Benchmark for Cd2Te3O9 (P21/c)

Volume: calculated: r2SCAN+rVV10 13.47 Å³/atom | measured: 13.52 Å³/atom (diffraction)